Calculated properties

Measurements on C20H17ClN2O4 (P1) at ambient pressure find a volume of 10.29 Å³/atom (296 K, diffraction).
Task: estimate the MACE-MPA-0+D3(BJ) (machine-learned potential) result for C20H17ClN2O4 (P1) (at 2 GPa).
Answer: cell volume per atom 9.1 Å3/atom

Task: estimate the r²SCAN result for InAlAs2 (P3m1).
Answer: cell volume per atom 25.5 Å3/atom

Task: estimate the PBEsol result for Co5Cu (P2/m).
Answer: cell volume per atom 10.5 Å3/atom

Task: estimate the PBEsol result for Ta2NiSi3 (Fmmm).
Answer: cell volume per atom 14.0 Å3/atom

Task: estimate the PET-OMAD-S (machine-learned potential) result for Zr2GeC MAX phase (P63/mmc) (+2.25% biaxial strain in the (0001) plane).
Answer: cell volume per atom 16.6 Å3/atom

Task: estimate the PBEsol result for Mg3Y2Co2 (C2/m).
Answer: cell volume per atom 20.0 Å3/atom

Q: What does EAM (force field) give for W2CoAg (Pmm2) (at 2 GPa)?
A: The cell volume per atom is 15.8 Å3/atom.

In experiments on CsPbI3 (Pnma), the volume is 44.51 Å³/atom (295 K, diffraction).
Task: estimate the PET-MAD-S 1.6 (machine-learned potential) result for CsPbI3 (Cmcm).
Answer: cell volume per atom 46.6 Å3/atom

Task: estimate the HSE06 result for LaOs2Ge2 (I4/mmm).
Answer: cell volume per atom 18.7 Å3/atom

Experimentally, CsNiF3 (P63/mmc) has a volume of 17.60 Å³/atom (diffraction).
Q: What does r²SCAN give for hexagonal CsNiF3 (spins antiparallel between neighbouring (0001) planes)?
A: The cell volume per atom is 17.5 Å3/atom.

Q: What does r²SCAN give for Ca5PdCu4 (P4/mmm)?
A: The cell volume per atom is 22.0 Å3/atom.

Task: estimate the r²SCAN result for ZrTiSn2Se2 (P4mm) (at 2 GPa).
Answer: cell volume per atom 20.8 Å3/atom